formula & space group & observed & theory & result \\
\hline
triclinic PtRuNi3 & P-1 & - & DFT-r2SCAN & energy of formation 0.03 eV per atom \\
orthorhombic Cd4Te3S & Pmm2 & - & r²SCAN+rVV10 & field gradient Vzz (S) -2.47 ×10²¹ V/m²; field gradient's asymmetry (S) 0.97; quadrupole coupling size (S) 4.14 MHz; highest NQR line (S) 2.37 MHz \\
Li5Mn5O12 & C2/m & - & r²SCAN+U & electron density of states mass 6.1 m_e; effective density of conduction states at 300 K 3.8e+20 per cm³; distance to the next conduction band of its spin 0.13 eV; hole mass 9.4 m_e; hole density of states mass 8.9 m_e; effective density of valence states at 300 K 6.7e+20 per cm³ \\
Ce2Ni5Zn2 & R-3m & volume 14.42 Å³/atom (293 K, diffraction) & DFT-r2SCAN & volume 14.9 Å³ per atom \\
orthorhombic Ag2SrGeSe4 & Pmn21 & - & r²SCAN+rVV10 & electron density of states mass 0.17 m_e; effective density of conduction states at 300 K 1.8e+18 per cm³; distance to the next conduction band 0.80 eV; hole mass 0.73 m_e; hole density of states mass 0.85 m_e; effective density of valence states at 300 K 2e+19 per cm³ \\
rhombohedral CdMgO2 & R-3m & - & DFT-r2SCAN & distance to the next valence band 0.00 eV \\
monoclinic ThCe2Sr3As6 & C2/m & - & r²SCAN+rVV10 & calculated least direct gap with spin-orbit coupling 0.63 eV \\
Na4Ce3MnS8 & R-3m & - & DFT-r2SCAN & electrons per atom (filled shells, Ce 5d) 1.9; electrons per atom (filled shells, Ce 4f) 1.1; band centre from the Fermi level (filled shells, Ce 4f) -0.74 eV; electrons per atom (filled shells, Mn 3d) 5.3; band centre from the Fermi level (filled shells, Mn 3d) -3.18 eV; electrons per atom (filled shells, S 3p) 4.8 \\
YB & Cmcm & - & r²SCAN+rVV10 & electrons per atom (filled shells, Y 4d) 2.0; band centre from the Fermi level (filled shells, Y 4d) -1.85 eV; electrons per atom (filled shells, B 2p) 2.5; band centre from the Fermi level (filled shells, B 2p) -3.39 eV \\
monoclinic NpRb2Cl2F4 & C2/m & - & r²SCAN+rVV10 & magnetisation 0.16 T \\
tetragonal AlCuAc2O6 & P4/mmm & - & DFT-r2SCAN & mean electron mass 1.80 electron masses \\
Sr2InTiS5 & Cmc21 & - & DFT-r2SCAN & largest spin moment within a sphere 0.80 μB; mean spin splitting in the top 1 eV of filled states 0.001 eV; mean spin splitting in the bottom 1 eV of empty states 0.005 eV; best other order less best altermagnet -0.1 meV per magnetic atom \\
rhombohedral Sc(OH)3 (scandium hydroxide) & R-3 & Sc(OH)3 (Im-3): density 2.65 g/cm³ & DFT-r2SCAN & shear modulus 51.6 GPa; Young's modulus 127 GPa; Poisson ratio 0.23; density 2.63 g/cm³; hydrostatic bulk modulus 77.0 GPa; universal anisotropy index 0.85 \\
Lu2CdS4 & Fd-3m & density 5.91 g/cm³ (spinel, calculated from lattice parameters) & DFT-r2SCAN & shear modulus 26.2 GPa; Young's modulus 70.0 GPa; Poisson ratio 0.34; density 5.80 g/cm³; hydrostatic bulk modulus 71.6 GPa; universal anisotropy index 0.59 \\
tetragonal Ga8RhSc2 & P4/mmm & - & DFT-r2SCAN & elastic constant (C11) 170 GPa; elastic constant (C12) 42.1 GPa; elastic constant (C13) 64.9 GPa; elastic constant (C33) 174 GPa; elastic constant (C44) 46.1 GPa; elastic constant (C66) 33.6 GPa \\
orthorhombic Cu11Sr3 & Immm & - & DFT-r2SCAN & unscreened plasma energy of free electrons 4.57 eV; least unscreened plasma energy over polarisations 3.25 eV; lowest plasmon 7.16 eV; plasmonic quality −ε1/ε2 at 633 nm 0.76; sunlight absorbed by an opaque piece 33 %; daylight through a 10 nm film 38 % \\